Calculated properties

HSE06 predicts that Mg2Zr3TiO10 (space group Cm) has a calculated band gap of 5.13 eV.
PBEsol predicts that MnIr$_2$ (space group Cmmm, No. 65) has a calculated band gap of 0.00 eV.
LDA gives titanium arsenide (space group P-6m2, No. 187) (biaxially strained by -2% in the (0001) plane) a calculated band gap of 0.00 eV. Experiment gives unstrained TiAs (P63/mmc) a band gap of 0 eV (metallic, no gap).
PBEsol+D3(BJ) predicts that sinoite (disilicon dinitride oxide) (sheared by +3.38% between the [001] and [100] axes) has a calculated band gap of 5.02 eV.
HSEsol predicts that Au$_2$As (space group Immm, No. 71) has a calculated band gap of 0.00 eV.
WC predicts that Sc$_2$ZnAl (space group P4/mmm, No. 123) (biaxially strained by +3% in the (110) plane) has a calculated band gap of 0.00 eV.
r²SCAN predicts that Ti3In5 (space group Pmmm) has a calculated band gap of 0.00 eV.
HSE06 gives Sr$_2$ZnO$_2$Br$_2$ (space group C2/m, No. 12) (biaxially strained by +1% in the (100) plane) a calculated band gap of 5.07 eV.
r²SCAN predicts that HfTiN$_2$ (space group Pmma, No. 51) has a calculated band gap of 0.00 eV.
rVV10 gives Re$_2$S$_2$SeTe (space group P3m1, No. 156) a calculated band gap of 0.00 eV.
GW (G0W0 from PBEsol) gives CsCl-type ruthenium monosilicide a calculated band gap of 0.00 eV. In experiments on RuSi (P213), the band gap is 0.26 eV (electrical transport).
HSE06 predicts that Ti$_2$Ge$_5$C$_7$ (space group R3m, No. 160) (biaxially strained by -2.4% in the (0001) plane) has a calculated band gap of 1.17 eV.
WC predicts that BaPbMo$_2$O$_6$ (space group Fm-3m, No. 225) has a calculated band gap of 0.00 eV.
HISS predicts that InGe$_2$ (space group C2/m, No. 12) has a calculated band gap of 0.00 eV.
HSE03 gives GaAl$_3$As$_2$Bi$_2$ (space group P3m1, No. 156) a calculated band gap of 0.00 eV.
r²SCAN predicts that MgScNO (space group P4/mmm, No. 123) (at a pressure of 7.5 GPa) has a calculated band gap of 1.22 eV.